compound & symmetry & case & theory & remark & atomic volume [A^3/atom] & observed \\
\hline
Li2InAlSe2S2 & C2, No. 5 & - & DFT-LDA & - & 21.8 & - \\
HfTi2InB & P4/mmm, No. 123 & - & PET-OMat-S (machine-learned potential) & - & 17.4 & - \\
SrIr2As2 & I4/mmm & - & DFT (PBEsol) & - & 19.7 & - \\
B3AlSb3As & Amm2 & at 1.5 GPa & HSE06 hybrid DFT & - & 19.0 & - \\
CuTiF6 & Fm-3m, No. 225 & - & SevenNet-0 (machine-learned potential) & - & 14.8 & - \\
InGa3P2Sb2 & Pm & -4.5% uniaxial strain along [100] & SevenNet-l3i5 (machine-learned potential) & - & 25.9 & - \\
NiVP2 & P6_3/mmc, No. 194 & - & HISS & - & 12.3 & - \\
Cd2PbS2Te & P3m1, No. 156 & - & TPSSh & - & 32.5 & - \\
Sc6As2PSe3 & C2/m, No. 12 & -1.2% uniaxial strain along [100] & PET-OMat-S (machine-learned potential) & - & 20.1 & - \\
GaAlBP3 & P3m1 & -0.75% biaxial strain in the (0001) plane & MACE-MPA-0 (machine-learned potential) & - & 17.6 & - \\
InCl2Br & C2/m, No. 12 & - & r²SCAN+D3(BJ) & - & 28.2 & - \\
TiAg2Au & I4/mmm & - & HSE06 hybrid DFT & doubtful: it relaxed to a cell whose proportions differ from the given one's by over 8% & 17.7 & - \\
Fr2LuAgI3Br3 & Fmm2, No. 42 & - & r²SCAN+SOC & - & 39.5 & - \\
Ba2SrCaTa2O9 & P-3m1 & - & DFT (PBEsol) & - & 14.3 & - \\
Au6ZnCu2 & P-1, No. 2 & - & DFT (PBEsol) & - & 15.4 & - \\
Sn2PtS3Se3 & Cm, No. 8 & +2% biaxial strain in the (001) plane & r²SCAN+rVV10 & - & 23.5 & - \\
Sr4SnTe5 & I4/mmm, No. 139 & +1.5% uniaxial strain along [001] & DFT (PBEsol) & - & 35.6 & - \\
YPd5Te & P4/mmm & - & WC & - & 18.1 & - \\
Na2Ta2SeS3 & P3m1 & - & DFT (PBEsol) & - & 17.9 & - \\
NaMoCl6 & R-3, No. 148 & +1% uniaxial strain along [0001] & OFR2 & - & 24.0 & - \\
NaSrInF6 & P312, No. 149 & - & DFT (PBEsol) & - & 15.9 & - \\
Y3GaN & Pm-3m & - & PET-OMat-S (machine-learned potential) & - & 21.4 & - \\
BaCaP2As2 & P-1, No. 2 & - & MACE-MPA-0 (machine-learned potential) & - & 25.5 & - \\
KICl2 & R-3m & - & HSE03 & - & 33.8 & KICl2 (P21/c): volume = 33.47 Å³/atom (diffraction) \\